First-principles data

## cubic Hg2S in Pn-3m, No. 224
r²SCAN results
density ρ: 6.457 g/cm3
nearest-neighbor distance averaged over all atoms: 2.625 Å
unit-cell edge length a: 6.062 Å
mean distance between the mercury site and the 2 closest atoms: 2.625 Å

## L11 PtCu, under uniaxial strain of +1.5% in the [0001] direction
PBEsol results
min. optical phonon freq. at Γ (imag. as negative): 109.4 cm^-1
phonon-limited basal-plane resistivity at 300 K: 2.816 μΩ·cm
300 K lattice-scattering resistivity along c: 4.735 μΩ·cm
electron-phonon coupling constant λ: 0.147
electron mean free path λ (300 K): 27.25 nm

## cubic Y2ZnCu in Fm-3m, No. 225
PBE results
elastic-constant Debye temperature T_D: 278.7 K
excess enthalpy over a mechanical mixture of Pm-3m YZn and Pm-3m YCu: 9.823 meV/atom

## VZrCSi in P4/mmm
MACE-MPA-0 (machine-learned potential) results
compression modulus: 124 GPa

## hcp Ag
GFN1-xTB (tight binding) results
min. optical phonon freq. at Γ (imag. as negative): 65.74 cm^-1

## cubic ZnS
HSE06 results
calculated energy gap: 3.49 eV
experiment: band gap 3.6 eV (sphalerite, at Γ)

## rhombohedral CdCS3 in R-3c, No. 167
PBE results
min. optical phonon freq. at Γ (imag. as negative): -60.15 cm^-1

## trigonal ScInAlN3 in P3m1, No. 156, under uniaxial strain of +2% in the [0001] direction
PBEsol results
elastic stiffness c33: 431.5 GPa
elastic stiffness c44: 97.96 GPa
strain energy per atom: 5.178 meV/atom
uniaxial stress σ (positive in tension): 8.030 GPa
ν_VRH: 0.250
isotropic aggregate V_P: 7.860 km s⁻¹

## cubic ZnIn2 in Fm-3m, No. 225
PET-OMat-S (machine-learned potential) results
formation energy from the elements: 0.03 eV/atom

## rhombohedral LaAlO3
PBE+D3(BJ) results
V/N: 11.0 A^3/atom
experiment: volume 11.05 Å³/atom (diffraction)

## wurtzite ZnO, -2.25% equibiaxial strain in (0001)
HSE06@PBE results
calculated lowest direct band-gap energy E_dir: 2.559 eV
experiment: unstrained ZnO (wurtzite, P63mc): band gap 3.4 eV (300 K)

## rock-salt NaCl in Fm-3m, -1.5% biaxial strain in the (001) plane
r²SCAN results
calculated lowest direct band-gap energy E_dir: 6.098 eV
experiment: unstrained NaCl (Fm-3m): band gap 8.7 eV (single crystal, direct)

## delta-AuSn in P63/mmc, No. 194, (11-20) biaxial strain, ε_∥ = +1.6%, ε_⊥ = 0
PW91 results
remark: doubtful
strain energy per atom: 5.699 meV/atom

## Ga2AlBN4 in P-42m, +1.5% biaxial strain in the (001) plane
PBEsol results
lattice strain perpendicular to the (001) planes: -1.540 %

## rhombohedral HfTiC in R3m, No. 160
PW91 results
ρλ perpendicular to the c-axis: 11.59 10⁻¹⁶ Ω m²
bulk resistivity × MFP, c direction: 18.53 10⁻¹⁶ Ω m²

## trigonal Al6PN5 in P31m, No. 157
PBEsol results
formation energy from the elements: -1.25 eV/atom